Calculated properties

At the PBE+U level, MnCr₃Ag₄O₈ (space group C2/m, no. 12) shows a V/N of 12.7 Å3/atom. At the RPBE level, Ga4P3Sb (space group Amm2) shows a V/N of 24.2 Å3/atom. According to GFN1-xTB (tight binding), zinc-blende copper monochloride (space group F4̄3m, no. 216) has a V/N of 20.9 Å3/atom. When CuCl (F-43m) is measured, the volume is 19.90 Å³/atom (diffraction). According to LDA, TiLaKO₄ (space group P4/nmm, no. 129) (at p = 2.5 GPa) has a V/N of 13.3 Å3/atom. Experiment gives TiLaKO4 (P4/nmm) at ambient pressure a volume of 14.20 Å³/atom (298 K, diffraction). According to optB88-vdW, layered hexagonal scandium(III) nitride has a V/N of 13.5 Å3/atom. In the lab, ScN (Fm-3m) shows a volume of 10.94 Å³/atom (diffraction). At the SevenNet-l3i5 (machine-learned potential) level, ordered NbAs₀.₂₅P₀.₇₅ (space group Pmm2, no. 25) (uniaxially strained by +0.75% along [010]) shows a V/N of 16.7 Å3/atom. At the PBEsol level, MnPd (space group C2/m) (at 3 GPa) shows a V/N of 13.8 Å3/atom. Measurements on MnPd (P4/mmm) at ambient pressure find a volume of 14.84 Å³/atom (diffraction). At the PBE level, TaTi (space group Pmmn, no. 59) shows a V/N of 17.9 Å3/atom. According to rev-vdW-DF2, Al3B5N8 (space group Pmm2) has a V/N of 10.3 Å3/atom. At the r²SCAN+rVV10 level, ZrS₂ (zirconium disulphide) (space group P3̄m1, no. 164) (at p = 3 GPa) shows a V/N of 21.3 Å3/atom. At the PBEsol level, Li2AlGa2As (space group P3m1) (+3% biaxial strain in the (10-10) plane) shows a V/N of 18.6 Å3/atom. At the SevenNet-0 (machine-learned potential) level, ZnCdSeTe (space group P3m1, no. 156) shows a V/N of 29.7 Å3/atom.